First-principles data

[r2SCAN+rVV10] beta-MoGe2, +1.2% [100]/[001] shear strain: density of electronic states g(E) within roughly 0.2 eV on either side of the Fermi level = 0.156 states/eV per atom, avg. Fermi velocity v_F = 4.176 10⁵ m/s
[GW (G₀W₀@PBE)] rutile HfO2: calculated electronic band gap = 5.75 eV [experiment: HfO2 (amorphous): band gap = 5.7 eV (electron energy loss spectroscopy)]
[PBEsol] Ga2 La1 O6 Y1 (space group P4/mmm), cell parameters taken from LaYAl2O6: average distance from each atom to its closest neighbor = 2.014 Å, mean Ga-site bond distance (CN = 6) = 1.864 Å
[r2SCAN] Ga1 In1 S3 (space group R3c): lattice parameter a = 6.386 Å, length of lattice vector c = 17.16 Å, ρ = 4.615 g/cc, average distance from each atom to its closest neighbor = 2.414 Å, minimum distance from Ga to its nearest neighbors = 2.378 Å, maximum first-shell bond length around gallium = 2.639 Å
[PBEsol] TiMoN2O2 (space group C2/m), +1% biaxial strain in the (010) plane, other dimensions held: average distance from each atom to its closest neighbor = 1.850 Å, minimum distance from O to its nearest neighbors = 1.814 Å, maximum first-shell bond length around oxygen = 1.938 Å
[r2SCAN] NiSe (space group P42/mmc): cell volume per atom = 18.5 Å^3/atom [experiment: NiSe (P63/mmc): volume = 15.55 Å³/atom (diffraction)]
[PBE] MnZnSe2 (space group P-3m1): cell volume per atom = 19.9 Å^3/atom
[PBE] Cu1 In2 Sn1 (space group P4/mmm): lattice parameter a = 3.230 Å, length of lattice vector c = 8.559 Å, ρ = 7.657 g/cc, average distance from each atom to its closest neighbor = 2.954 Å
[PBE] ScBiAl2O6 (space group P-3m1): conduction-band effective mass = 0.45 m_0
[r2SCAN+SOC] Co1 Te1 (space group P63/mmc), under biaxial strain of +0.75% in the (0001) plane: cell volume per atom = 17.4 Å^3/atom
[LDA] C1 Hg2 Na2 Te1 (space group P-6m2): ρ = 7.151 g/cc, average distance from each atom to its closest neighbor = 2.741 Å, lattice parameter a = 4.521 Å, length of lattice vector c = 7.696 Å, mean Te-site bond distance (CN = 3) = 2.610 Å
[MACE-MPA-0 (machine-learned potential)] Al1 B1 P1 Sb1 (space group P3m1): elastic stiffness coefficient c44 = 30.72 GPa, ν (Hill average) = 0.295, H_V (empirical estimate) = 6.197 GPa, aggregate compressional wave velocity V_P = 6.002 km s⁻¹, shear sound speed (polycrystalline) = 3.237 km s⁻¹, Debye temperature derived from elastic moduli = 395.0 K
[PBE] Ag2 Co1 Sb1 (space group Fm-3m) (remark: not the ground state): net magnetization = 0.35 μB/atom
[MS2] Br2 Co1, freestanding sheet: maximum local spin moment = 2.486 μB
[optB88-vdW] Na6ZnGe2 (space group C2/m): cell volume per atom = 25.0 Å^3/atom
[PBEsol] O3 Sr1 Ti1 (space group R3m): cell volume per atom = 11.9 Å^3/atom [experiment: O3 Sr1 Ti1 (Pm-3m): volume = 11.91 Å³/atom (diffraction)]
[PBEsol] Cu1 Sn3 Zr5 (space group P63/mcm): cell volume per atom = 20.5 Å^3/atom
[r2SCAN] Mo2 Ni1 (space group Fm-3m), under an applied pressure of 3 GPa: cell volume per atom = 15.4 Å^3/atom
[PBEsol] GeSi5N8 (space group R-3m), at 12 GPa: cell volume per atom = 8.3 Å^3/atom
[PBE] La2 Mo1 O6 (space group I-42m): cell volume per atom = 16.8 Å^3/atom [experiment: volume = 14.85 Å³/atom (diffraction)]
[PET-OMat-S (machine-learned potential)] Fe1 O6 Os1 Sr2 (space group Fm-3m): bulk modulus K = 146 GPa
[PET-OMAD-S (machine-learned potential)] Ca1 Co2 O4 (space group Fd-3m): cell volume per atom = 10.5 Å^3/atom
[SevenNet-0 (machine-learned potential)] In3Li5O4 (space group Pm), at 4 GPa: cell volume per atom = 12.9 Å^3/atom
[PBE] Ti2TaMoSi4 (space group Pmm2): density of electronic states g(E) within roughly 0.2 eV on either side of the Fermi level = 0.435 states/eV per atom
[r2SCAN] SnTe2, sheet: E_vac − E_CBM = 5.37 eV
[PET-MAD-S 1.6+D3(BJ) (machine-learned potential)] ordered Ga0.5Al1.5O3 (space group Cm), under uniaxial strain of -1% in the [100] direction: cell volume per atom = 9.6 Å^3/atom
[PBE] Mn1 Mo1 Si2 (space group P21): formation energy = -0.35 eV/atom
[PBEsol+D3(BJ)-ATM] SiCO4 (space group Cmmm): frequency of the lowest Γ-point optical mode (negative values denote imaginary frequencies) = -669.0 cm-1
[PBEsol] K2OsI5Br (space group I4mm): calculated electronic band gap = 0.00 eV
[PBE0] Gd2 O2 Te1 (space group I4/mmm), cell parameters taken from La2O2Te: net magnetization = 2.80 μB/atom
[PBE] Mo1 S2 Se6 W3, freestanding sheet (remark: doubtful): E_vac − E_CBM = 3.79 eV
[SevenNet-0 (machine-learned potential)] Nb3 O8 V1 (space group Cmmm) (remark: not the ground state; without LO-TO splitting): highest-frequency Γ mode without LO–TO splitting = 630 cm-1